Relaxed structures from a DFT study of B on Te's site in Sb2Te3 (R-3m)

They can include metastable forms and reference structures, such as a clean host or a free molecule. Learned potentials proposed many of the starting structures, and made any amorphous part.

A periodic cell (BSb20Te29, net moment 1 μB), relaxed in DD-RSH-CAM:
50
Lattice="10.7161 -3.7122 0 -4.2864 2.4748 -10.3073 0 14.8487 0" pbc="T T T"
Te 4.289 2.509 -10.262
Te -4.256 2.494 -10.241
Te -2.132 6.214 -10.219
Te 6.437 6.204 -10.214
Te 0.01 9.932 -10.203
Te 4.28 9.895 -10.229
Te -2.132 13.649 -10.178
Te 2.157 13.655 -10.23
Te -0.018 2.536 -10.121
Te 2.101 6.226 -10.1
Sb 6.344 1.332 -8.422
Sb 0.109 5.132 -8.355
Sb 6.516 8.576 -8.42
Sb 4.279 12.362 -8.363
Sb -2.188 16.136 -8.375
Sb 1.908 1.401 -8.337
Sb 4.287 4.956 -8.188
Sb 2.165 8.647 -8.214
Sb -2.105 8.659 -8.21
Sb 0.04 12.386 -8.229
Te 4.317 7.428 -6.56
Te -2.172 11.171 -6.564
Te -0.026 14.926 -6.573
Te 4.543 -0.129 -6.474
Te 6.426 3.711 -6.548
Te 2.112 3.786 -6.535
Te -0.007 7.497 -6.486
Te 2.159 11.238 -6.524
Te -2.391 3.599 -6.447
Te 6.383 11.416 -6.405
B 6.438 -1.213 -5.714
Te -0.059 2.537 -3.732
Te 2.155 13.664 -3.711
Te 4.3 2.533 -3.562
Te 6.445 6.175 -3.616
Te 2.162 6.282 -3.567
Te 4.364 9.942 -3.627
Te 8.592 9.889 -3.628
Te 0.078 9.959 -3.629
Te 8.513 2.489 -3.54
Sb 6.442 -0.798 -3.444
Sb 4.347 12.463 -2.157
Sb 8.483 -2.384 -2.065
Sb 2.133 1.401 -2.121
Sb 8.639 4.96 -2.069
Sb 4.251 4.948 -1.961
Sb -0.153 5.01 -1.988
Sb 2.217 8.714 -1.89
Sb 0.031 12.471 -1.924
Sb 6.456 8.694 -1.849

A periodic cell (BSb20Te29, charge -1), relaxed in HSE06:
50
Lattice="10.7161 -3.7122 0 -4.2864 2.4748 -10.3073 0 14.8487 0" pbc="T T T"
Te 4.299 2.482 -10.27
Te -4.251 2.496 -10.221
Te -2.126 6.219 -10.225
Te 6.448 6.212 -10.204
Te 0.026 9.946 -10.208
Te 4.291 9.908 -10.224
Te -2.141 13.652 -10.169
Te 2.159 13.65 -10.242
Te -0.041 2.535 -10.109
Te 2.111 6.201 -10.138
Sb 6.576 8.555 -8.451
Sb 6.331 1.329 -8.437
Sb 0.116 5.156 -8.406
Sb 4.293 12.375 -8.368
Sb -2.213 16.155 -8.368
Sb 1.847 1.414 -8.344
Sb 2.198 8.626 -8.279
Sb 0.082 12.386 -8.269
Sb 4.286 4.949 -8.216
Sb -2.081 8.649 -8.233
Te 6.426 3.719 -6.604
Te 2.099 3.796 -6.594
Te 4.309 7.393 -6.633
Te 0.014 7.485 -6.558
Te -2.139 11.153 -6.622
Te 2.16 11.208 -6.596
Te -0.018 14.911 -6.609
Te 4.56 -0.128 -6.481
Te -2.406 3.569 -6.445
Te 6.365 11.453 -6.42
B 6.427 -1.207 -5.703
Te -0.067 2.546 -3.703
Te 6.456 6.179 -3.559
Te 4.352 9.925 -3.564
Te 8.604 9.877 -3.575
Te 0.063 9.951 -3.554
Te 2.156 13.666 -3.646
Te 8.541 2.507 -3.504
Te 4.24 2.563 -3.544
Te 2.16 6.315 -3.496
Sb 6.424 -0.838 -3.441
Sb 8.472 -2.39 -2.082
Sb 2.104 1.426 -2.109
Sb 4.343 12.442 -2.145
Sb -0.171 5.011 -1.96
Sb 4.231 4.963 -1.954
Sb 8.636 4.976 -2.041
Sb 0.026 12.479 -1.873
Sb 2.22 8.73 -1.834
Sb 6.465 8.703 -1.788

A periodic cell (BSb20Te29, charge -3), relaxed in HSE06:
50
Lattice="10.7161 -3.7122 0 -4.2864 2.4748 -10.3073 0 14.8487 0" pbc="T T T"
Te -2.13 6.167 -10.293
Te 0.019 9.885 -10.262
Te -2.143 13.555 -10.264
Te 4.3 2.468 -10.249
Te 2.116 6.134 -10.167
Te 6.406 6.275 -10.25
Te 2.209 13.597 -10.199
Te -4.241 17.274 -10.205
Te -0.084 2.466 -10.063
Sb 6.34 1.369 -8.488
Sb 0.095 5.152 -8.41
Sb 2.205 8.659 -8.385
Sb 0.109 12.381 -8.364
Sb 1.845 1.44 -8.32
Sb 4.272 5.015 -8.262
Sb -2.115 8.67 -8.265
Sb 4.361 12.404 -8.251
Sb 6.575 8.76 -8.175
Sb -2.283 16.095 -8.224
Te 6.432 3.712 -6.624
Te 2.077 3.834 -6.578
Te 4.31 7.442 -6.644
Te -0.005 7.491 -6.619
Te -2.167 11.128 -6.621
Te 2.148 11.15 -6.64
Te 0.004 14.824 -6.609
Te 4.544 -0.057 -6.445
Te -2.363 3.584 -6.4
Te 6.378 11.674 -6.169
B 6.426 -0.996 -5.536
Te -0.003 2.479 -3.695
Te 2.153 6.207 -3.65
Te 4.249 2.423 -3.633
Te 8.56 2.447 -3.585
Te 6.435 6.136 -3.645
Te 0.029 9.898 -3.598
Te 4.338 9.909 -3.574
Te 8.617 9.863 -3.566
Te 2.172 13.537 -3.637
Sb 6.437 -0.652 -3.265
Sb 8.554 -2.337 -2.127
Sb 2.094 1.411 -2.09
Sb 4.199 4.926 -2.143
Sb 8.585 4.932 -2.075
Sb 4.359 12.421 -2.122
Sb -0.13 5.235 -1.864
Sb 0.048 12.429 -1.859
Sb 6.495 8.694 -1.772
Sb 2.152 8.786 -1.824
Te 8.575 7.358 -0.003

A periodic cell (BSb20Te29, atomic moments summing to 0.6 μB), relaxed in HSE06:
50
Lattice="10.7161 -3.7122 0 -4.2864 2.4748 -10.3073 0 14.8487 0" pbc="T T T"
Te 4.319 2.482 -10.258
Te 6.465 -1.218 -10.219
Te -2.131 6.208 -10.221
Te 6.443 6.213 -10.208
Te 4.276 9.927 -10.222
Te 0.016 9.956 -10.211
Te -2.14 13.643 -10.167
Te 2.162 13.647 -10.245
Te -0.038 2.529 -10.098
Te 2.089 6.233 -10.093
Sb 6.556 8.558 -8.469
Sb 6.338 1.329 -8.421
Sb 0.115 5.149 -8.379
Sb 4.282 12.372 -8.369
Sb -2.209 16.142 -8.37
Sb 1.857 1.406 -8.328
Sb 4.281 4.949 -8.191
Sb 2.186 8.637 -8.229
Sb -2.089 8.655 -8.234
Sb 0.063 12.382 -8.242
Te 6.432 3.72 -6.592
Te 2.109 3.789 -6.573
Te 4.307 7.407 -6.603
Te -2.152 11.165 -6.618
Te 2.163 11.232 -6.566
Te -0.024 14.92 -6.597
Te 4.576 -0.146 -6.457
Te 0.007 7.513 -6.535
Te -2.403 3.558 -6.436
Te 6.366 11.419 -6.441
B 6.444 -1.242 -5.723
Te -0.075 2.553 -3.711
Te 2.158 13.668 -3.676
Te 4.243 2.571 -3.552
Te 6.447 6.175 -3.57
Te 4.351 9.925 -3.596
Te 8.612 9.875 -3.583
Te 0.072 9.986 -3.577
Sb 6.437 -0.855 -3.459
Te 8.535 2.511 -3.521
Te 2.156 6.309 -3.517
Sb 4.353 12.429 -2.183
Sb 8.481 -2.41 -2.08
Sb 2.115 1.43 -2.125
Sb 8.655 4.989 -2.086
Sb -0.175 5.007 -1.967
Sb 4.219 4.966 -1.961
Sb 2.226 8.719 -1.854
Sb 0.042 12.485 -1.881
Sb 6.468 8.695 -1.805
